DFT results

r2SCAN+rVV10 predicts that CrB-type scandium monosilicide has a formation energy per atom of -0.9 eV atom⁻¹.
r2SCAN predicts that ZnAl (P4/nmm) has a room-temperature resistivity of 4 uOhm cm.
r2SCAN+D4 gives AuSiP (Cc) a volume of 19 Å³/atom.
r2SCAN gives ZnBa (Pm-3m) a formation energy per atom of -0.2 eV atom⁻¹.
r2SCAN, of the electrons alone gives ordered In₀.₅Ga₀.₅S (Cm) a double refraction of 0.332 and a refractive index (RI) of 2.587.
r2SCAN+rVV10 gives CrGaCu₂O₄ (P-3m1) a volume of 11 Å³/atom.
r2SCAN gives SrBe2N2 (I4/mcm) (remark: without LO-TO splitting) a highest phonon wavenumber at q = 0 (without LO–TO splitting) of 1045 cm^-1.
r2SCAN predicts that HfAl₃ZnN₅ (P3m1) has a volume of 11 Å³/atom.
r2SCAN gives BiGeSbO₆ (P312) a formation energy per atom of -1.6 eV atom⁻¹.
r2SCAN+rVV10 gives AcLa₃Te₂ (I4mm) a magnetization M of 0.0 μ_B/atom.
r2SCAN+D4 predicts that YAsS (C2/m) has a volume of 21 Å³/atom.
r2SCAN+rVV10 gives K₂TeOF₄ (Cmcm) a magnetization M of 0.0 μ_B/atom.
r2SCAN gives NiTi₃H₄ (P4/mmm) a magnetization M of 0.1 μ_B/atom.
r2SCAN gives CuNi4O5 (C2/m) a ρ of 6.90 g/cm³, a decomposition energy (negative if stable) of 44 meV/atom and an atomisation energy per atom of 4.71 eV atom⁻¹.
r2SCAN predicts that Th3P4-type Tb₃S₄ has a volume of 21 Å³/atom.
r2SCAN+rVV10 gives Li₂WO₆Te (P31c) a highest Γ-point phonon frequency without LO–TO splitting of 934 cm^-1, a frequency of the most intense Raman mode in the 120–400 cm⁻¹ range of 265 cm^-1, a Raman efficiency of the most intense line between 120 and 400 cm⁻¹ of 284.5 10⁻⁹ per cm and steradian, a differential Raman cross-section per unit volume summed over all non-LO lines between 120 and 400 cm⁻¹ of 1145.0 10⁻⁹ per cm and steradian and an integrated intensity of the strongest Raman peak between 120 and 400 cm⁻¹ relative to the whole spectrum of 11 %.
HSE06+D3 predicts that ordered PbTe₀.₅Se₀.₅ (R-3m) has a static k value of 146.
r2SCAN+rVV10, from the optical spectrum predicts that PtBa₂Rb₂ (R-3m) has a Drude plasma frequency of 2.95 eV.
r2SCAN+rVV10 predicts that SnLaCsSe₄ (P2₁) has a ρ of 4.94 g/cm³, a decomposition energy (negative if stable) of -2 meV/atom and an atomisation energy per atom of 4.18 eV atom⁻¹.
Boltzmann equation in PET-MAD, on a structure that the potential relaxed and DFT didn't gives Th₂SrN₂F₄ (P-3m1) (temperature: 300) a coherence (tunnelling) conductivity normalised to total κ_L at 300 K (BTE, MLIP force constants) of 8 %, a fraction of the scattering of heat-carrying phonons arising from four-phonon (4ph) processes at 300 K in a Boltzmann transport calculation with a machine learning interatomic potential (MLIP) of 5 % and a MFP below which phonons contribute 50% of κ_lat at 300 K (ML potential, BTE) of 9.7 nm.
r2SCAN gives strontium indium oxide (SrIn₂O₄) (Fd-3m) a formation energy per atom of -2.2 eV atom⁻¹.
r2SCAN gives PdCaLiGe (Pnma) a volume of 21 Å³/atom.
r2SCAN predicts that BaGaSbO (Pmn21) (no spin) has a volume of 26 Å³/atom.
r2SCAN predicts that Ag₂PdMg (P4/mmm) has a calculated band gap of 0.0 eV.
r2SCAN gives Pd₃Ti (I4/mmm) a volume of 15 Å³/atom. When Pd3Ti (Pm-3m) is measured, the volume is 13.94 Å³/atom (diffraction).
r2SCAN predicts that ordered Na₂.₅Li₀.₅AlF₆ (R3) has a volume of 11 Å³/atom.
r2SCAN predicts that Ga₃PtSc₂ (P3m1) has a formation energy per atom of -0.9 eV atom⁻¹.
r2SCAN gives Pb₂AgLa (P4/nmm) a volume of 28 Å³/atom.
r2SCAN gives Zr₂CeO₆ (Pca2₁) a volume of 12 Å³/atom.
HSE06 gives BiAlGaSb (R3m) a calculated band gap of 0.4 eV.
a learned potential, quasi-harmonic to first order, on a structure that the potential relaxed and DFT didn't gives HgKP (P6₃/mmc) an orientationally averaged coefficient of linear thermal expansion α at 300 K from a machine-learned interatomic potential of 22.2 10⁻⁶/K, a mean Grüneisen constant at 300 K using a machine-learned force field of 1.35, a thermal pressure coefficient at 300 K from a machine-learning potential of 1.98 MPa/K, a linear thermal expansion coefficient along the a axis at 300 K from a machine-learning potential of 7.4 10⁻⁶/K, a b-axis CTE at 300 K (ML potential) of 7.4 10⁻⁶/K and a thermal expansion coefficient along the c axis at 300 K from a machine-learned potential of 51.9 10⁻⁶/K.
r2SCAN, averaged at 300 K predicts that scheelite-type yttrium vanadate (I4₁/a) has a ⟨m_h*⟩ of 3.05 mₑ.